DFT results

- Ti2PtNiGe2 (space group R3m): SevenNet-l3i5 (machine-learned potential) lowest optical phonon at the zone centre (negative if imaginary) 88.78 cm⁻¹
- magnesium germanium phosphide (MgGeP2) (space group #122), uniaxial ε_[001] = +2.4%, ε_⊥ = 0: DFT-HSE06 calculated smallest direct gap 2.292 eV; vs observed: unstrained MgGeP2 (sphalerite, F-43m): band gap 2.0 eV
- ordered In0.8Ga0.2N (space group #166): PET-MAD-S 1.6 (machine-learned potential) bulk modulus 196 GPa
- SnLu4C2Sb (space group #187): DFT-HSE06 lowest optical phonon at the zone centre (negative if imaginary) 41.88 cm⁻¹
- AlReNb6 (space group #200): r²SCAN+D3(BJ)+SOC density of states within about 0.2 eV of the Fermi level 0.622 states/eV per atom
- In4Sb3Bi (space group P-43m), +1.5% biaxial strain in the (001) plane: LDA+SOC lowest optical phonon at the zone centre (negative if imaginary) 31.23 cm⁻¹
- Li2ZnSnSe2Te2 (space group C2), on the lattice of Li2CdSnSe2Te2: DFT-r2SCAN mean distance to the nearest neighbour 2.602 Å, mean distance from the Zn site to its 4 nearest neighbours 2.628 Å
- GeTe (space group R-3m): PET-MAD-S 1.6 (machine-learned potential) (remark: doubtful: it includes the strain energy of another functional's geometry) energy of formation -0.04 eV/atom; vs observed: GeTe (R3m): formation enthalpy -49.6 kJ/mol (at 298 K)